First-principles data

At the HSE06 level, Zr2WTi2C5 [R-3m] shows a volume of 11.1 Å³/atom.
According to PBEsol, Ta3Pd [Cmmm] (at 12 GPa) has a volume of 15.9 Å³/atom.
According to PBEsol, Ba2NiO2F2 [I4/mmm] has a volume of 16.2 Å³/atom.
At the PET-OMAD-S+D3(BJ) (machine-learned potential) level, HfZrSnS3Se3 [Cm] shows a volume of 22.0 Å³/atom.
At the PBEsol+SOC level, Sr3GeS [Pm-3m] shows a volume of 34.1 Å³/atom.
Experimentally, unstrained FeAl (Pm-3m) has a volume of 12.32 Å³/atom (diffraction). According to PBEsol, B2 iron monoaluminide (-2% uniaxial strain along [110]) has a volume of 11.4 Å³/atom.
Measurements on SiP (Cmc21) find a volume of 20.64 Å³/atom (293 K, diffraction). According to r2SCAN+rVV10, silicon monophosphide [R-3m] has a volume of 20.4 Å³/atom.
At the PET-OMAD-S (machine-learned potential) level, AgCuHgHfS4 [I-4] shows a volume of 22.0 Å³/atom.
At the PET-OMat-S+D3(BJ) (machine-learned potential) level, ZnN2O6 [Pa-3] (-0.8% uniaxial strain along [110]) shows a volume of 12.0 Å³/atom.
According to r2SCAN, Ca3Co2O6 [R-3c] has a volume of 11.2 Å³/atom.
When Li2BaSiO4 (P63cm) is measured, the volume is 12.55 Å³/atom (298 K, diffraction). According to r2SCAN, barium lithium orthosilicate [I-42m] has a volume of 12.3 Å³/atom.
According to r2SCAN+D3(BJ), InSiTe3 [P-31m] (+0.5% biaxial strain in the (0001) plane) has a volume of 31.5 Å³/atom.
At the HSE06+D3(BJ) level, Sn4SSe6Te [P3m1] shows a volume of 24.9 Å³/atom.
At the MS-PBEl level, RhAgNiAl5 [P3m1] shows a volume of 15.3 Å³/atom.
At the revTPSS level, ZrTaSiGe [Pmmm] shows a volume of 17.0 Å³/atom.
At the r2SCAN level, Ga3Al2PSb4 [R3m] (-3.6% uniaxial strain along [11-20]) shows a volume of 26.9 Å³/atom.